{"compound": "monoclinic CuLu2NaS4", "space_group": "C2/m", "method": "r²SCAN", "formation enthalpy [eV/atom]": -1.79}
{"compound": "Au2Ga2Bi", "space_group": "P63/mmc", "method": "r²SCAN", "incompressibility [GPa]": 83}
{"compound": "triclinic O4N3H9S2", "space_group": "P1", "method": "PBE+D3", "crystallographic density Dx [g cm⁻³]": 1.61}
{"compound": "trigonal cesium bismuth bromide", "space_group": "P-3m1", "method": "r2SCAN+rVV10", "incompressibility [GPa]": 16, "experiment": "bulk modulus 12 GPa (powder, synchrotron XRD in diamond anvil cell)"}
{"compound": "rhombohedral Re2W4BC4", "space_group": "R-3m", "system": "no spin", "method": "r²SCAN", "crystallographic density Dx [g cm⁻³]": 16.27, "cohesive energy Ec [eV/atom]": 7.68, "total density of states (TDOS) at EF [per eV per atom]": 0.231}
{"compound": "monoclinic LaH2S2I", "space_group": "P2_1/m", "method": "r²SCAN", "net magnetic moment μ [μB/atom]": 0.00}
{"compound": "alpha-zirconium diantimonide", "method": "r²SCAN", "computed bandgap [eV]": 0.00}
{"compound": "tetragonal Ir3OsCe2Si4", "space_group": "P-4m2", "method": "GGA-PBE", "net magnetic moment μ [μB/atom]": 0.11}
{"compound": "Ni3P", "space_group": "I-4", "method": "r²SCAN", "cell volume per atom [Å³/atom]": 10.6, "experiment": "volume 10.98 Å³/atom (diffraction)"}
{"compound": "orthorhombic YDy2O4I", "space_group": "Cmcm", "method": "GGA-PBE", "formation enthalpy [eV/atom]": -3.24}
{"compound": "monoclinic CuLa4O7", "space_group": "C2/m", "method": "r²SCAN", "computed bandgap [eV]": 1.06}
{"compound": "tetragonal Np2Se5", "space_group": "P4_2/nmc", "method": "r2SCAN+rVV10", "crystallographic density Dx [g cm⁻³]": 8.91, "signed distance to the hull of all other phases (positive above) [meV/atom]": -23, "cohesive energy Ec [eV/atom]": 4.76, "total density of states (TDOS) at EF [per eV per atom]": 0.65}
{"compound": "orthorhombic potassium ferrate(V)", "space_group": "Pnma", "method": "r2SCANh", "cell volume per atom [Å³/atom]": 16.7, "experiment": "volume 17.15 Å³/atom (diffraction)"}
{"compound": "tetragonal Hf2CN", "space_group": "P4/mmm", "method": "r²SCAN", "net magnetic moment μ [μB/atom]": 0.00}
{"compound": "orthorhombic Si2P2Se", "space_group": "Imm2", "method": "r2SCANh", "computed lowest direct bandgap [eV]": 1.66, "crystallographic density Dx [g cm⁻³]": 3.09}
{"compound": "orthorhombic Cu2CsI3", "space_group": "Cmcm", "method": "HSEsol", "computed bandgap [eV]": 3.48}
{"compound": "tetragonal Co4ZrP2", "space_group": "P4_2/mnm", "method": "GGA-PBEsol", "cell volume per atom [Å³/atom]": 11.6}
{"compound": "tetragonal InLiF4", "space_group": "I4_1/a", "method": "r²SCAN", "net magnetic moment μ [μB/atom]": 0.00}
{"compound": "rhombohedral silver bismuth sulfide", "space_group": "R-3m", "method": "r²SCAN", "crystallographic density Dx [g cm⁻³]": 7.11, "signed distance to the hull of all other phases (positive above) [meV/atom]": 8, "cohesive energy Ec [eV/atom]": 3.08, "experiment": "AgBiS2 (matildite, P-3m1): density 6.99 g/cm³ (calculated from cell, X-ray)"}
{"compound": "orthorhombic chromium oxybromide", "space_group": "Pmmn", "method": "r2SCAN+U", "computed bandgap [eV]": 1.55}
{"compound": "TlPO4", "space_group": "Cmcm", "method": "r²SCAN", "electronic contribution to the dielectric constant from r2SCAN": 3.67}
{"compound": "trigonal Mg2EuSb2", "space_group": "P-3m1", "method": "r2SCAN+rVV10", "cell volume per atom [Å³/atom]": 29.1, "experiment": "volume 29.49 Å³/atom (diffraction)"}
{"compound": "cubic rubidium hexafluorobismuthate", "space_group": "Fm-3m", "method": "G0W0 with spin-orbit coupling", "computed bandgap [eV]": 8.57}
{"compound": "tetragonal MoBaRa2O6", "space_group": "I4/m", "method": "r²SCAN", "computed bandgap [eV]": 2.42}